First-principles data

[DFT (PBEsol)] Li₂PbMgAsPO₈ in No. 143: volume per atom = 11.2 Å³ per atom
[MACE-MPA-0 (machine-learned potential)] Hf2Zr3O10 in I4/mmm, -0.5% biaxial strain in the (001) plane: volume per atom = 11.1 Å³ per atom
[GFN1-xTB (tight binding)] Ga₅AlP₄As₂ in No. 156, uniaxially strained by +0.8% along [11-20]: volume per atom = 23.9 Å³ per atom
[DFT (LDA)] ZrTiO₄ in No. 8: volume per atom = 13.0 Å³ per atom
[DFT (PBEsol)] Ga₃V₃N₈ in No. 174, uniaxially strained by +0.8% along [11-20]: volume per atom = 12.9 Å³ per atom
[DFT (LDA)] PdCoTe₂Se₂ in No. 10: volume per atom = 20.6 Å³ per atom
[DFT (PBEsol)] wurtzite ZnS in P63mc, +0.5% uniaxial strain along [0001]: volume per atom = 19.2 Å³ per atom [experimental value: unstrained ZnS (P63mc): volume = 19.81 Å³/atom (diffraction)]
[DFT (PBE)] HfNbO4 in R-3m, +1.2% uniaxial strain along [0001]: volume per atom = 10.7 Å³ per atom
[PET-OMAD-S (machine-learned potential)] CdHgZnS₃ in No. 8: volume per atom = 22.9 Å³ per atom
[PET-MAD-S 1.6 (machine-learned potential)] GeSi₃O₈ in No. 12, (100) in-plane biaxial strain of -3%: volume per atom = 7.9 Å³ per atom
[PET-OMat-S (machine-learned potential)] AuCrTe₂ in No. 164, (11-20) in-plane biaxial strain of -1%: volume per atom = 23.5 Å³ per atom
[PET-OMat-S (machine-learned potential)] Ni4GeSi3 in R3, +1% biaxial strain in the (0001) plane: volume per atom = 12.0 Å³ per atom
[DFT (PBEsol)] Sr3ZrTiRuO9 in P3m1, -2.4% uniaxial strain along [0001]: volume per atom = 12.4 Å³ per atom
[DFT (PBEsol)] Ni4B3 in Pnma: volume per atom = 8.2 Å³ per atom [experimental value: volume = 8.36 Å³/atom (diffraction)]
[DFT (PBE)] Ti₅Se₄ in No. 87, (001) in-plane biaxial strain of -1.5%: volume per atom = 18.0 Å³ per atom
[MACE-MPA-0 (machine-learned potential)] MgCdIn₄O₈ in No. 216: volume per atom = 13.8 Å³ per atom